Simulation summary

ZnGePAs in R3m by r²SCAN (remark: without LO-TO splitting) => maximum zone-center phonon frequency (no LO-TO splitting) 380 cm⁻¹
PbHgCu<sub>2</sub>Se<sub>2</sub>Te<sub>2</sub> in Fmm2 by GGA-PBEsol => softest optical mode frequency at q = 0 (negative if unstable) 36.85 cm⁻¹
YAgCu in I4mm by HSE => E<sub>form</sub> -0.25 eV atom⁻¹
Cu<sub>2</sub>BaBP in I4mm by r²SCAN => theoretical density 5.730 g/cc, average nearest-neighbor distance ⟨d<sub>NN</sub>⟩ 2.374 angstrom, a-axis lattice constant 3.898 angstrom, unit-cell parameter c 11.68 angstrom, average distance from the Cu site to its 4 nearest neighbors 2.209 angstrom
BeMg<sub>3</sub>N<sub>2</sub>O in P4/mmm by GGA-PBEsol => bulk modulus B<sub>0</sub> 133 GPa
SnInCu<sub>10</sub> in C2/m, -0.8% biaxial strain parallel to (010) by PET-MAD-S 1.6 (machine-learned potential) => average volume per atom 13.1 Å³/atom
WHf<sub>2</sub>Sb in P4/mmm by r²SCAN => theoretical density 13.89 g/cc, average nearest-neighbor distance ⟨d<sub>NN</sub>⟩ 2.952 angstrom, a-axis lattice constant 3.589 angstrom, unit-cell parameter c 6.149 angstrom, average distance from the W site to its 10 nearest neighbors 2.964 angstrom
Be<sub>2</sub>RbF<sub>5</sub> in C2, applied [010]–[100] shear of +4.5% by HSE => calculated smallest valence-to-conduction band gap at the same k-point 9.615 eV
MgCd3S4 in R3m, -4.5% biaxial strain in the (10-10) plane by HSE (remark: without LO-TO splitting) => maximum zone-center phonon frequency (no LO-TO splitting) 387 cm⁻¹
Ga<sub>2</sub>AlMo<sub>3</sub>Sb<sub>3</sub> in Fmm2, -2.4% biaxial strain parallel to (100) by WC => electronic density of states near the Fermi level (within about 0.2 eV) 0.129 states/eV per atom
3R-MoSSe, under an applied pressure of 6 GPa by r²SCAN+D3(BJ) => calculated band gap 0.61 eV [observed: MoSSe (Janus 1H monolayer, P3m1): optical gap 1.75 eV (monolayer, 77 K, photoluminescence)]
ZnCaOSe in P6<sub>3</sub>mc by SCAN => calculated band gap 2.56 eV
Pt<sub>2</sub>Ta<sub>2</sub>Sr in I4/mmm by GGA-PBEsol => electronic density of states near the Fermi level (within about 0.2 eV) 0.784 states/eV per atom, G<sub>VRH</sub> 48.00 GPa, E<sub>VRH</sub> 127.7 GPa, elastic stiffness constant C<sub>11</sub> 204.6 GPa, elastic stiffness constant C<sub>12</sub> 78.81 GPa, elastic stiffness constant C<sub>13</sub> 103.0 GPa
zircon-type VLuO<sub>4</sub>, uniaxial strain ε = +1.2% along [001] by HSE => calculated band gap 4.44 eV [observed: unstrained VLuO4 (I41/amd): band gap 3.76 eV (optical absorption)]
NaBaScWO6 in F-43m by GGA-PBEsol => Voigt-Reuss-Hill Poisson ratio ν<sub>VRH</sub> 0.268, longitudinal sound speed in the polycrystalline material 6.701 km/s, transverse acoustic velocity v<sub>T</sub> in polycrystalline form 3.776 km/s, θ<sub>D</sub>^el 532.2 K
CdSnSb2 in I-42d, +2.4% biaxial strain in the (100) plane by r²SCAN+rVV10 => average volume per atom 35.0 Å³/atom
AgCuBeGeTe<sub>4</sub> in I-4 by MACE-MPA-0 (machine-learned potential) => transverse acoustic velocity v<sub>T</sub> in polycrystalline form 1.673 km/s, θ<sub>D</sub>^el 184.1 K
VTaO<sub>5</sub> in P-1 by HSE => calculated band gap 3.09 eV
InAg<sub>2</sub>Hf in F-43m by HSE (remark: doubtful: it includes the strain energy of another functional's geometry) => E<sub>form</sub> 0.02 eV atom⁻¹
Ba2AlTaO6 in Fm-3m, at 2 GPa by DSH => calculated smallest valence-to-conduction band gap at the same k-point 6.416 eV
L12 Pd<sub>3</sub>Cr by r²SCAN (remark: not the ground state) => net spin moment 0.79 μB per atom
Zn<sub>5</sub>Ni<sub>4</sub>Pd in P4/mmm by LDA => calculated band gap 0.00 eV
RbCl in P63/mmc by r²SCAN => calculated band gap 5.20 eV [observed: RbCl (rocksalt, Fm-3m): band gap 8.2 eV (80 K, direct, Γ15(3/2)-Γ1 interband threshold, optical absorption)]
Ta<sub>2</sub>YSi<sub>2</sub>C in P4/mmm by r²SCAN => electronic density of states near the Fermi level (within about 0.2 eV) 0.431 states/eV per atom, Drude ħω_p (rms average over x, y and z) 3.252 eV, basal-plane Drude plasma energy ħω_p 3.542 eV, intraband plasma frequency ω<sub>p</sub> (E ∥ c) 2.573 eV, mean ρ<sub>0</sub> × λ over crystal directions 19.64 10⁻¹⁶ Ω m², product of resistivity and electron mean free path in the ab plane 16.67 10⁻¹⁶ Ω m²
CaBaTe<sub>2</sub> in P4/mmm by r²SCAN => average volume per atom 38.9 Å³/atom
Hf5TiS6 in P-62m, -1% biaxial strain in the (0001) plane by HSE => calculated band gap 0.00 eV
ZrSc<sub>2</sub>N in Immm by HSE (remark: without LO-TO splitting) => maximum zone-center phonon frequency (no LO-TO splitting) 503 cm⁻¹
BaSi4O9 in C2 by mTASK => conduction-band effective mass 0.81 m_e
Mo<sub>2</sub>CaO<sub>4</sub> in I4<sub>1</sub>/amd, uniaxial strain ε = +1.2% along [100] by LAK => largest on-site spin moment 2.253 μ_B
In<sub>4</sub>BAs<sub>4</sub>Sb in R3m by r²SCAN => E<sub>form</sub> -0.04 eV atom⁻¹
CdY in R-3m by r²SCAN => average volume per atom 26.1 Å³/atom [observed: CdY (Pm-3m): volume 25.72 Å³/atom (diffraction)]
ZrBaSb<sub>2</sub>O<sub>8</sub> in P-3m1 by GGA-PBEsol => calculated band gap 2.59 eV